LDA predicts that Ta3W2Mo [P3m1] has a volume of 16 Å³ per atom.
GFN1-xTB (tight binding) gives CuAu-ordered InGaP2 (-0.5% strain applied along the [001] axis) a volume of 24 Å³ per atom.
BEEF-vdW predicts that HfZrSnSe6 [R3] has a volume of 29 Å³ per atom.
rVV10 gives I8BrCl3 [P1] (-1.5% isotropic strain within the (100) plane) a volume of 38 Å³ per atom.
PBEsol predicts that Bi2O2S (bismuth oxysulphide) [C2/c] has a volume of 19 Å³ per atom.
optPBE-vdW gives Cs2Na2Mg4SbAs3 [I4mm] a volume of 31 Å³ per atom.
PET-OMAD-S (machine-learned potential) gives CsCl-type VRu (+4.5% strain applied along the [111] axis) a volume of 13 Å³ per atom. When unstrained VRu (Pm-3m) is measured, the volume is 13.37 Å³/atom (diffraction).
PBEsol gives CsLi2Br3 [P-4m2] a volume of 29 Å³ per atom.